- Pb₃HgSeTe₃ in Amm2, no. 38: DFT (LDA) formation energy -0.3 eV per atom
- RbMgInBr₆ in P312, no. 149: DFT (PBEsol) formation energy -1.4 eV per atom
- MgSnCu₃Ag in R3m, no. 160: PET-OMAD-S (machine-learned potential) shear modulus (Hill average) 41.91 GPa, Young's modulus (Hill average) 110.1 GPa, elastic constant C11 161.1 GPa, elastic constant C12 69.07 GPa, elastic constant C13 69.00 GPa, elastic constant C33 151.5 GPa
- barium zirconate in I4/mcm, no. 140: r2SCAN+D3(BJ)-ATM volume 15 Å³ per atom; vs experimental value: BaZrO3 (Pm-3m): volume = 14.73 Å³/atom (diffraction)
- SrOCl in C2/m, no. 12: DD-r2SCANH theoretical smallest direct gap 6.916 eV
- Cu3AsSe4 in I-42m, +3% shear strain between [110] and [001]: DFT (PBEsol) lowest optical phonon at the zone centre (negative if imaginary) 61.45 cm⁻¹
- CaPtAs₂O₈ in C2/m, no. 12, +1% biaxial strain in the (001) plane: hybrid DFT (HSE06) theoretical smallest direct gap 3.457 eV, energy relative to the unstrained cell 1.158 meV/atom, mean in-plane stress, positive in tension 1.415 GPa
- Ag₄InGaO₈ in I4̄, no. 82: DFT (PBEsol) volume 12 Å³ per atom
- IrRh₅Ni₃ in P31m, no. 157, on the lattice of Co5IrNi3: DFT (r2SCAN) (remark: without LO-TO splitting) highest zone-center phonon 343 cm⁻¹
- TiTaWAl in P4mm, no. 99: DFT (PBEsol) phonon-limited resistivity at 300 K 45 μΩ cm
- Zn₂SSe in I4̄2d, no. 122: hybrid DFT (HSE06) (remark: without LO-TO splitting) highest zone-center phonon 306 cm⁻¹
- NbRhCo₄ in F4̄3m, no. 216: r2SCAN+SOC density of states within about 0.2 eV of the Fermi level 1.080 states/eV per atom, largest spin moment on one atom 1.780 μB, largest orbital moment on one atom, in size 0.066 μB